GGA-PBEsol run on orthorhombic ordered Ta0.4Nb0.6C (space group #71) finished: V/N = 11 Å³/atom
GGA-PBEsol run on L12-ordered Fe3Pt, +1.2% biaxial strain in the (001) plane finished: V/N = 13 Å³/atom; vs measured: unstrained Fe3Pt (Pm-3m): volume = 12.97 Å³/atom (diffraction)
GGA-PBE run on orthorhombic ordered Zr0.5Ti4.5Ge3 (space group #38), at 3 GPa finished: electronic density of states near the Fermi level (within about 0.4 eV) = 0.740 states/eV per atom
GW (G₀W₀@PBE) run on monoclinic ordered W0.5Mo0.5Te2 (space group #8), at 2 GPa finished: calculated band gap = 0.9 eV
GGA-PBE run on trigonal NbWS2Se2 (space group #156) finished: electronic density of states near the Fermi level (within about 0.2 eV) = 0.459 states/eV per atom
GGA-PBEsol run on orthorhombic CsGeClI2 (space group #47) finished: calculated direct band gap = 1.944 eV
PET-OMat-S (machine-learned potential) run on orthorhombic Zr2VIr3Si3 (space group #38) finished: E_form = -0.9 eV/atom
r²SCAN run on ZnSnO3 (space group R3c) finished: calculated direct band gap = 1.593 eV; vs measured: band gap = 3.4 eV
WC run on monoclinic ordered PbGe0.25Sn0.75 (space group #3) finished: electronic density of states near the Fermi level (within about 0.2 eV) = 0.211 states/eV per atom
GGA-PBEsol run on TaNbW2 (space group F-43m) finished: electronic density of states near the Fermi level (within about 0.2 eV) = 0.659 states/eV per atom, avg. Fermi velocity vF = 7.152 10⁵ m/s, Voigt–Reuss–Hill shear modulus = 79.88 GPa, Hill Young's modulus EH = 217.3 GPa, C11 = 399.1 GPa, C12 = 189.3 GPa
GGA-PBE run on monoclinic Rb2MoO4, +2% uniaxial strain along [100] finished: largest O–ligand distance in the first coordination shell = 1.787 Å, average transverse strain = -0.594 %
LDA run on rhombohedral Hf5CN4 (space group #166), -0.8% biaxial strain in the (0001) plane finished: electronic density of states near the Fermi level (within about 0.2 eV) = 0.288 states/eV per atom
GGA-PBE run on AgCd2FeTe4 (space group Cm), +1% biaxial strain in the (001) plane finished: total magnetic moment per atom = 0.5 μ_B/atom
WC run on PbSnGeS4, freestanding sheet finished: calculated band gap = 0.0 eV
RPBE+D3 run on wurtzite AlAs (space group #186) finished: Voigt–Reuss–Hill shear modulus = 39.12 GPa, Hill Young's modulus EH = 99.21 GPa, C11 = 128.1 GPa, C12 = 48.95 GPa, C13 = 33.63 GPa; vs measured: AlAs (F-43m): shear modulus = 44 GPa, Young's modulus = 116 GPa
SevenNet-l3i5 (machine-learned potential) run on hexagonal TaSiC2 (space group #186) finished: lowest optical phonon frequency at Γ (imaginary shown as negative) = 59.08 1/cm
GGA-PBE run on orthorhombic Mn3Rh4Si3 (space group #36) finished: total magnetic moment per atom = 0.0 μ_B/atom
revPBE run on trigonal EuZn2PAs (space group #156), +3.6% shear strain between [11-20] and [1-100] finished: total magnetic moment per atom = 1.4 μ_B/atom
r²SCAN run on orthorhombic Li2S3 (space group #36) (remark: doubtful) finished: cell parameter along the b axis = 7.877 Å
LDA (VWN) run on rhombohedral ordered In0.5Ga0.5S0.5Se0.5 (space group #160) finished: calculated direct band gap = 0.560 eV
GGA-PBEsol run on orthorhombic Cr3CN2 (space group #71) finished: E_form = -0.3 eV/atom
MACE-MPA-0 (machine-learned potential) run on SnSrHf2O6 (space group Amm2) finished: V/N = 14 Å³/atom
RPBE run on GaS, freestanding sheet, +2.4% biaxial strain in its plane finished: lowest optical phonon frequency at Γ (imaginary shown as negative) = 68.19 1/cm
r²SCAN+rVV10 run on eta-Hf3N2 (space group R-3m), +2% biaxial strain in the (0001) plane, other dimensions held finished: electronic density of states near the Fermi level (within about 0.2 eV) = 0.251 states/eV per atom
GGA-PBEsol run on monoclinic C3Si3N8 (space group #6) finished: average distance from the C site to its 4 nearest neighbors = 1.552 Å
GGA-PBE run on monoclinic ordered SbP0.5As1.5Ga (space group #8) (remark: doubtful) finished: electronic density of states near the Fermi level (within about 0.2 eV) = 0.095 states/eV per atom
GGA-PBE run on tetragonal ordered Sn0.5Ge0.5 (space group #119) finished: cell length a = 5.532 Å, unit-cell parameter c = 3.094 Å, ρ = 6.712 g/cm^3, mean nearest-neighbour distance = 2.872 Å, shortest Sn–X distance (X any atom) = 2.872 Å
PBE+U run on trigonal NaVSeO4 (space group #164) finished: V/N = 14 Å³/atom
PBE+U run on rhombohedral RbNiSbO4 (space group #148) finished: total magnetic moment per atom = 0.0 μ_B/atom
LDA run on KNa2Cl3 (space group Immm) finished: V/N = 23 Å³/atom
r²SCAN run on orthorhombic GeMoCSn (space group #25) finished: electronic density of states near the Fermi level (within about 0.2 eV) = 0.451 states/eV per atom, avg. Fermi velocity vF = 4.884 10⁵ m/s
EAM (force field) run on L11 PtAg finished: V/N = 15 Å³/atom